Ba2CuO2F in R-3m, rhombohedral was studied in SevenNet-0 (machine-learned potential), where its mean atomic volume equals 22.5 Å3/atom.

MgZnSe2 in Pmn21, orthorhombic was studied in GGA-PBEsol (remark: doubtful: it relaxed to a cell whose proportions differ from the given one's by over 8%), where its mean atomic volume equals 24.2 Å3/atom.

Sr2CdO2I2 in C2/m, monoclinic was studied in r²SCAN-L, where its effective mass of electrons equals 0.37 m_0.

Within r²SCAN, Zn3SnO in Pm-3m, cubic is found to have a mean atomic volume of 15.7 Å3/atom.

Ba3Hg4Ge2 in C2/m, monoclinic was studied in GGA-PBEsol, where its average DOS within approximately ±0.2 eV of the Fermi level equals 0.431 states/eV per atom.

Zr2Si3C5 in I-4m2, tetragonal was studied in rMS-RPBEl (remark: doubtful: it includes the strain energy of another functional's geometry), where its heat of formation equals -0.09 eV/atom.

Within WC, SrZrSbAsO8 in Cm, monoclinic (remark: doubtful: it includes the strain energy of another functional's geometry) is found to have a heat of formation of -2.01 eV/atom.

rutile MoO2 in P42/mnm was studied in GGA-PBEsol, where its mean atomic volume equals 11.3 Å3/atom. As measured, MoO2 (P42/mnm) has a volume of 11.02 Å³/atom (diffraction).